LuScH2ClI3 (P3m1)
functional: MACE-MPA-0+D3(BJ) (machine-learned potential)
volume: 22.2 Å³ per atom

lead cadmium tin telluride Pb₂CdSnTe₄ (Cmmm, orthorhombic)
functional: r2SCAN
volume: 32.6 Å³ per atom

hafnium zinc cadmium silicide Hf₆Zn₄CdSi (Cmmm, orthorhombic)
functional: PBEsol
volume: 17.7 Å³ per atom

Nb3Au2 (I4/mmm), -3% uniaxial strain along [001]
functional: PET-OMAD-S (machine-learned potential)
volume: 17.1 Å³ per atom
experiment: unstrained Nb3Au2 (I4/mmm): volume = 17.34 Å³/atom (diffraction)

vanadium cobalt nickel silicide V₄CoNi₃Si₄ (Pmm2, orthorhombic), under an applied pressure of 2 GPa
functional: r2SCAN
volume: 13.2 Å³ per atom

FeZnPb2O6 (R3), +3% uniaxial strain along [0001]
functional: r2SCAN
volume: 12.7 Å³ per atom

In₆AlP₂Sb₅ (R3m, rhombohedral)
functional: PBEsol
volume: 31.0 Å³ per atom

intermetallic Ir₂Co₃PtAl₂ (Pmmm, orthorhombic)
functional: HSE06
volume: 13.4 Å³ per atom

RuCuCo2Al4 (I4/mmm)
functional: PBEsol
volume: 12.1 Å³ per atom

intermetallic VCr (Imma, orthorhombic)
functional: HSE03
volume: 12.0 Å³ per atom

titanium platinum silicide TiPtSi₂ (Pmmm, orthorhombic), under uniaxial strain of -2% in the [010] direction
functional: r2SCAN
volume: 14.2 Å³ per atom

carbon diselenide (Cmce, orthorhombic)
functional: LDA
volume: 24.1 Å³ per atom

CoAgAl2 (Fm-3m), at 10 GPa
functional: AM05
volume: 12.7 Å³ per atom

intermetallic CaAu₄Bi₄ (I4/m, tetragonal)
functional: PBEsol
volume: 26.0 Å³ per atom

titanium tantalum silicide TiTa₂Si₂ (P4/mbm, tetragonal)
functional: LAK
volume: 15.7 Å³ per atom

intermetallic Sc₂AuAl (P4/mmm, tetragonal)
functional: HSE06
volume: 19.6 Å³ per atom

CaPtPd2 (P4/mmm)
functional: PET-OMat-S (machine-learned potential)
volume: 17.5 Å³ per atom

Zn2WO4 (C2/c)
functional: r2SCAN
volume: 13.4 Å³ per atom

titanium telluride Ti₅Te₈ (C2/m, monoclinic)
functional: MACE-MPA-0 (machine-learned potential)
volume: 26.2 Å³ per atom

CaCoF5 (C2/m), -1% biaxial strain in the (001) plane
functional: HSE06
volume: 14.4 Å³ per atom

GeAsSe (Pnna, orthorhombic), (001)-plane biaxial strain: +1.5%
functional: rev-vdW-DF2
volume: 26.1 Å³ per atom
experiment: unstrained GeAsSe (Pnna): volume = 24.94 Å³/atom (diffraction)

LaAuSbBi (Pmm2, orthorhombic)
functional: r2SCAN
volume: 27.3 Å³ per atom

intermetallic Rh₃Zn₂ (R-3m, rhombohedral)
functional: MACE-MPA-0 (machine-learned potential)
volume: 14.1 Å³ per atom

TaMoSi₂C₄ (P3m1, trigonal)
functional: r2SCAN
volume: 11.8 Å³ per atom